First-principles data

| Compound | Space group | Case | Functional | Remark | Highest Γ-point phonon frequency [cm-1] | experiment |
|---|---|---|---|---|---|---|
| CaRu$_2$Al$_3$ | P4/mmm | - | r²SCAN | without LO-TO splitting | 397 | - |
| cubic CaSiO3 perovskite | Pm-3m | +4.5% biaxial strain in the (110) plane, other dimensions held | rigid-ion Morse (force field) | without LO-TO splitting | 791 | - |
| Nb10CoRh | C2/m | -3% biaxial strain in the (100) plane | PET-OMat-S (machine-learned potential) | without LO-TO splitting | 253 | - |
| LaFe$_2$Si$_2$ | I4/mmm | - | GGA-PBEsol | without LO-TO splitting | 426 | - |
| Zr$_2$MoPd | P4/mmm | - | HSE | without LO-TO splitting | 233 | - |
| LuWO4 | P2/c | at 15 GPa | PET-OMAD-S (machine-learned potential) | without LO-TO splitting | 812 | - |
| YTaN2 | P63/mmc | - | HSE | without LO-TO splitting | 693 | - |
| Pb$_3$HgSe$_3$Te | R3m | - | GGA-PBEsol | without LO-TO splitting | 139 | - |
| MgZn4SeTe4 | Imm2 | - | r²SCAN+D3(BJ) | without LO-TO splitting | 311 | - |
| Mg$_5$Ag$_3$ | Cmmm | - | PET-OMat-S (machine-learned potential) | without LO-TO splitting | 307 | - |
| zircon-type lutetium orthovanadate | I4$_1$/amd | at 6 GPa | GGA-PBEsol | without LO-TO splitting | 940 | LuVO4 (I41/amd) at ambient pressure: highest zone-centre phonon 901 cm⁻¹ (Raman) |
| TiHfCN | Pmm2 | - | MACE-MPA-0 (machine-learned potential) | without LO-TO splitting | 543 | - |